Computed values

trigonal tellurium by AM05 => volume 33.3 Å³/atom; vs experimental value: volume 33.77 Å³/atom (diffraction)
kesterite-type copper magnesium tin sulfide by PET-OMat-S (machine-learned potential) => volume 21.0 Å³/atom
NiTi2 (No. 225) by SevenNet-l3i5 (machine-learned potential) => volume 16.5 Å³/atom; vs experimental value: NiTi2 (Fd-3m): volume 14.94 Å³/atom (diffraction)
Hf3N5V2 (No. 71) by DFT-PBE => volume 10.8 Å³/atom
NaH (Fm-3m) by WC => volume 13.8 Å³/atom; vs experimental value: volume 14.53 Å³/atom (diffraction)
Ag3CuNi2Sn2 (P-4m2), +1.6% uniaxial strain along [100] by DFT-PBE => volume 16.3 Å³/atom
Al2NiPt (No. 4), (010) plane strained biaxially by +0.8% by MACE-MPA-0 (machine-learned potential) => volume 13.8 Å³/atom
Fe3Co5 (Pmm2), +1.5% uniaxial strain along [001] by DFT-PBE => volume 11.5 Å³/atom